Simulation summary

Al2SeO6 [P42/mnm] | HSE | calculated Eg^dir: 3.77 eV | calculated Eg^SOC: 3.77 eV | mass density: 4.80 g cm⁻³ | energy above the convex hull of competing phases: 58 meV atom⁻¹
(100) MgP4 surface [P2_1/c] | r²SCAN (remark: may be polar) | surface formation energy: 1.36 J/m2
SnGeSe2 [Pm] | r2SCAN+rVV10 (remark: without scattering by electrons) | r2SCAN-BTE κl ∥ a at 300 K: 1.62 W/m-K | phonon thermal conductivity along b at 300 K from r²SCAN Boltzmann transport calculations: 2.23 W/m-K | lattice contribution to the c-axis thermal conductivity at 300 K from Boltzmann transport theory at the r2SCAN level: 1.45 W/m-K | average lattice thermal conductivity κL at 300 K without isotope scattering (Boltzmann transport equation, r2SCAN): 1.78 W/m-K | r2SCAN Boltzmann-transport lattice thermal conductivity κl along the best-conducting direction at 300 K: 2.23 W/m-K
BaMgTe2 [Pnma], element: Te | PBEsol, harmonic | PBEsol rms displacement of Te along one axis at 298 K: 0.119 Å
Zr2Si [I4/mcm] | phonons alone in r2SCAN, at 300 K | electron λ_mfp (300 K, r2SCAN): 10.1 nm
GeSb4Se7 [P-3m1] | r2SCAN+rVV10 | bulk elastic modulus: 38 GPa
Er2FeGa8 [P4/mmm] | r²SCAN (remark: 4f moments left out) | magnetic moment: 0.00 μB/atom
baddeleyite-type NbON [P2_1/c] | HSE | calculated bandgap energy: 2.82 eV [measured: NbON (P21/c): band gap 2.1 eV (film)]
(102) SrIr2GaSi surface [P4/nmm] | r²SCAN | surface formation energy: 1.38 J/m2
CuBe2GaSe4 [I-4] | r²SCAN | mass density: 5.02 g cm⁻³ | energy above the convex hull of competing phases: 18 meV atom⁻¹ | crystal binding energy relative to isolated atoms: 3.79 eV atom⁻¹
Heusler Co2NbAl | r²SCAN | magnetic moment: 0.50 μB/atom [measured: saturation moment per atom 0.3375 μB]
Ti3SnO8 [P2] | GGA-PBEsol | E_form: -2.75 eV atom⁻¹
RePd [P4/mmm], (001) surface | r²SCAN | surface formation energy: 2.21 J/m2
(10-1) Sr2Ho3Se6 surface [C2/m] | r2SCAN+rVV10 | surface formation energy: 0.61 J/m2
forsterite (Mg2SiO4) [Pnma] | Boltzmann equation in r2SCAN | fractional contribution of intermode tunnelling to κph at T = 300 K from the phonon Boltzmann equation in r2SCAN: 4.77 % | ratio of maximum to minimum directional lattice thermal conductivity at 300 K from the Boltzmann transport equation with the r2SCAN functional: 2.14 | lattice thermal conductivity along the least conductive direction at 300 K (BTE, r2SCAN): 6.55 W/m-K | mean ratio of phonon line width to phonon frequency at 300 K (DFT-BTE, r2SCAN): 1.18 % | isotropic average of the lattice thermal conductivity tensor at 300 K (Boltzmann transport, r2SCAN meta-GGA): 10.89 W/m-K | average lattice thermal conductivity at 300 K for a grain size of 20 nm (r2SCAN): 4.8 W/m-K [measured: thermal conductivity 3.3 W/(m K) (forsterite, ceramic)]
chalcopyrite ZnSiAs2 | Boltzmann equation in r2SCAN | fractional contribution of intermode tunnelling to κph at T = 300 K from the phonon Boltzmann equation in r2SCAN: 0.72 % | ratio of maximum to minimum directional lattice thermal conductivity at 300 K from the Boltzmann transport equation with the r2SCAN functional: 1.09 | lattice thermal conductivity along the least conductive direction at 300 K (BTE, r2SCAN): 20.78 W/m-K | mean relative phonon linewidth at 300 K (r2SCAN): 0.5 % | r2SCAN direction-averaged lattice thermal conductivity κL at 300 K: 22.02 W/m-K [measured: thermal conductivity 14 W/(m K) (298 K)]